Experimentally, unstrained MoS2 (P63/mmc) has a highest zone-centre phonon of 470 cm⁻¹ (300 K, infrared reflectivity). Calculations on 3R-MoS2 (+1.2% [1-100]/[0001] shear strain) with DFT (LDA) (remark: without LO-TO splitting) yield a highest zone-center phonon frequency of 469 cm⁻¹.

Calculations on Mg2CdHgTe4 (P3m1) (+1% biaxial strain in the (0001) plane) with WC yield an energy relative to the unstrained cell of 1.274 meV/atom and a mean in-plane stress, positive in tension of 0.657 GPa.